{"formula": "Zr3CN2(10-10) surface", "sg": "P-3m1", "case": "5.6 Å slab", "xc": "optB88-vdW", "work function [eV]": 3.82}
{"formula": "Hf2ZrS3Se3", "sg": "Cm", "xc": "PET-OMAD-S+D3(BJ) (machine-learned potential)", "remark": "without LO-TO splitting", "highest zone-center phonon [cm-1]": 320}
{"formula": "CaAgZn", "sg": "C2/m", "xc": "PBEsol", "density of states within about 0.2 eV of the Fermi level [states/eV per atom]": 0.556}
{"formula": "Cs3P2Br7Cl2", "sg": "Cm", "xc": "r2SCAN", "formation energy [eV/atom]": -1.28}
{"formula": "Ti3CN2", "sg": "P-3m1", "xc": "PBEsol", "formation energy [eV/atom]": -1.64}
{"formula": "GeSb2SeTe3", "sg": "R3m", "xc": "LDA", "formation energy [eV/atom]": -0.16}
{"formula": "SnSiO4(001) surface", "sg": "P-421m", "case": "11.9 Å slab", "xc": "PBE", "surface energy [J/m2]": 2.31}
{"formula": "SnPb2SiGe4", "sg": "Amm2", "xc": "LDA", "density of states within about 0.4 eV of the Fermi level [states/eV per atom]": 0.093, "highest zone-centre vibration of the computed cell [cm⁻¹]": 345.5, "energy of mixing from SnSi3Ge4 and SnPb3Ge4 in the Amm2 structure [meV/atom]": 30.10}
{"formula": "Li4SnGe3N4O4", "sg": "P1", "xc": "MACE-MPA-0 (machine-learned potential)", "bulk modulus [GPa]": 76}
{"formula": "Ca3PbF8", "sg": "Pm-3m", "xc": "PBE", "theoretical widest gap near the Fermi level [eV]": 5.080, "theoretical gap between filled and empty levels [eV]": 5.080}
{"formula": "sinoite (disilicon dinitride oxide)", "case": "(010) facet, 8.3 Å slab", "xc": "PBE", "surface energy [J/m2]": 2.01}
{"formula": "InGaSe2", "sg": "R3m", "case": "sheet, 2 layers", "xc": "HSE06@PBE", "remark": "doubtful", "electron affinity [eV]": 4.43}
{"formula": "Ga3As2Sb(010) surface", "sg": "Imm2", "case": "6.3 Å slab", "xc": "PBE", "surface energy [J/m2]": 0.57}
{"formula": "Cd2ZnSTe2(11-20) surface", "sg": "P3m1", "case": "6.5 Å slab", "xc": "PBEsol", "mean distance to the nearest neighbour [Å]": 2.536, "distance between the film's outermost nuclei [Å]": 5.053, "shortest distance between two atoms [Å]": 2.451}
{"formula": "clinoenstatite-type magnesium metagermanate", "xc": "HSE06@PBE", "theoretical band gap [eV]": 4.32, "measured": "MgGeO3 (Pbca): optical gap = 5.68 eV (polycrystal, 295 K, diffuse reflectance)"}
{"formula": "GaScAl2O6", "sg": "R3", "xc": "MACE-MPA-0 (machine-learned potential)", "elastic constant C44 [GPa]": 90.23, "highest zone-centre vibration of the computed cell [cm⁻¹]": 673.7, "energy of mixing from GaAl3O6 and GaSc3O6 in the R3 structure [meV/atom]": 39.78, "Poisson's ratio (Hill average)": 0.287, "longitudinal speed of sound in a polycrystal [km/s]": 8.565, "transverse speed of sound in a polycrystal [km/s]": 4.678}